* hexagonal LiI in P6<sub>3</sub>/mmc: r²SCAN+rVV10 V/N 27 A^3/atom; vs measured: LiI (Fm-3m): volume = 27.00 Å³/atom (diffraction)